Within GGA-PBEsol, LuZrPd2Sb2 (P-3m1, No. 164) is found to have a mean atomic volume of 19.8 Å³ per atom. ordered Zn0.5Hg0.5O (C2/c, No. 15) was studied in SevenNet-0 (machine-learned potential), where its mean atomic volume equals 14.0 Å³ per atom. Within r²SCAN, CaReF6 (R-3, No. 148) is found to have a mean atomic volume of 18.5 Å³ per atom. Within Stillinger-Weber (force field), CdHgSeTe (R3m) (+2% biaxial strain in the (0001) plane) is found to have a mean atomic volume of 31.6 Å³ per atom. Fr4AuBr3 (Cmmm) was studied in r²SCAN, where its mean atomic volume equals 51.6 Å³ per atom. Ga4NP2Sb (Pmm2, No. 25) was studied in PET-OMat-S (machine-learned potential), where its mean atomic volume equals 20.2 Å³ per atom. Within rev-vdW-DF2, Sr2OIBr (Ima2, No. 46) (under biaxial strain of +1.5% in the (100) plane) is found to have a mean atomic volume of 30.1 Å³ per atom. Within r²SCAN+D3(BJ)-ATM, CaPd2GeSi (I4mm, No. 107) is found to have a mean atomic volume of 17.8 Å³ per atom. MgBeGeSiAs4 (I-4, No. 82) was studied in SevenNet-0 (machine-learned potential), where its mean atomic volume equals 22.2 Å³ per atom. Within rVV10, Sn3Ge8Pb (P3m1) (-2.25% biaxial strain in the (11-20) plane) is found to have a mean atomic volume of 28.7 Å³ per atom. Cu2ZnGeTe4 (I-42m) was studied in vdW-DF2, where its mean atomic volume equals 31.2 Å³ per atom. CsLi2BiBr6 (R-3, No. 148) was studied in PET-MAD-S 1.6 (machine-learned potential), where its mean atomic volume equals 37.1 Å³ per atom. Within LDA, alpha-HgS is found to have a mean atomic volume of 22.0 Å³ per atom. Experimentally, it has a volume of 23.55 Å³/atom (diffraction). Within GGA-PBEsol, MgGeP2O8 (C2/m, No. 12) is found to have a mean atomic volume of 10.6 Å³ per atom. TiCoSi (P-62m, No. 189) (+2.4% strain applied along the [11-20] axis) was studied in r²SCAN, where its mean atomic volume equals 12.8 Å³ per atom. Within vdW-DF, BaLaZn2Ga2 (P-3m1, No. 164) is found to have a mean atomic volume of 27.5 Å³ per atom. Sn2S3Se (P-1) (-0.8% biaxial strain in the (100) plane) was studied in r²SCAN+D3(BJ)-ATM, where its mean atomic volume equals 24.2 Å³ per atom. Within BEEF-vdW, TiNb2Al (P42/mmc, No. 131) is found to have a mean atomic volume of 17.3 Å³ per atom. SnSi2Ge2O9 (C2) was studied in r²SCAN, where its mean atomic volume equals 12.0 Å³ per atom. Sb4O7 (P-1, No. 2) was studied in r²SCAN, where its mean atomic volume equals 14.9 Å³ per atom. CsNdS2 (P63/mmc, No. 194) (under biaxial strain of -3% in the (0001) plane) was studied in PBEsol+U, where its mean atomic volume equals 28.7 Å³ per atom. Within GGA-PBEsol, SrGaAs (P3m1) is found to have a mean atomic volume of 25.3 Å³ per atom. ordered Ba0.75Ca0.25ZnGe (C2/m, No. 12) was studied in PET-OMat-S (machine-learned potential), where its mean atomic volume equals 27.0 Å³ per atom. Within r²SCAN, AgPt2Si (C2/m, No. 12) is found to have a mean atomic volume of 15.7 Å³ per atom. Ag2SiS3 (Cc, No. 9) (-3% strain applied along the [010] axis) was studied in PBEsol+D3, where its mean atomic volume equals 19.8 Å³ per atom. Within r²SCAN+D3(BJ)+SOC, AuAg2 (C2/m, No. 12) is found to have a mean atomic volume of 16.9 Å³ per atom. Na2TlInF6 (R3) was studied in r²SCAN, where its mean atomic volume equals 15.9 Å³ per atom. Within r²SCAN+rVV10, Ti6Mo2Cu3Ni (I4mm, No. 107) is found to have a mean atomic volume of 14.5 Å³ per atom. Within MS-B86bl, ZnHfN2 (I-42d, No. 122) is found to have a mean atomic volume of 13.6 Å³ per atom. HfTaSi2 (P4/mmm, No. 123) was studied in PET-OMat-S (machine-learned potential), where its mean atomic volume equals 16.4 Å³ per atom. Within HSE, V6Mo (R-3) (-1.5% biaxial strain in the (0001) plane) is found to have a mean atomic volume of 13.5 Å³ per atom. Within N12, ordered Sr0.5Ca0.5BiO3 (R3, No. 146) is found to have a mean atomic volume of 15.1 Å³ per atom.